Computed values

Crystal & Space group & Case & Method & Result & observed \\
\hline
LiSc2BiO6 & R3 & -0.75% (0001) biaxial strain & r²SCAN & calculated Eg (direct) 2.850 eV & - \\
Y6UO12 & R-3 & - & r²SCAN & calculated Eg (direct) 2.190 eV & - \\
benitoite-type BaSi4O9 & - & - & GW (G0W0@PBEsol) & calculated Eg (direct) 7.056 eV & - \\
Ca3N2 & P63/mmc & - & DSH & calculated Eg (direct) 2.667 eV; optical transition energy (median) 5.816 eV & Ca3N2 (α, anti-bixbyite, Ia-3): band gap = 1.55 eV \\
MgH12TeO9 & R3 & - & GGA-PBEsol & calculated Eg (direct) 4.360 eV & - \\
InVO4-V & - & - & HSE & calculated Eg (direct) 3.030 eV & - \\
CsK2TlCl4 & P2/m & +0.5% (010) biaxial strain & HSE & calculated Eg (direct) 5.016 eV; optical transition energy (median) 10.02 eV & - \\
Zn3CdSe4 & Cm & - & SCAN0 & calculated Eg (direct) 2.946 eV & Zn3CdSe4 (alloy, F-43m): band gap = 2.46 eV (film, 15 K, photoluminescence) \\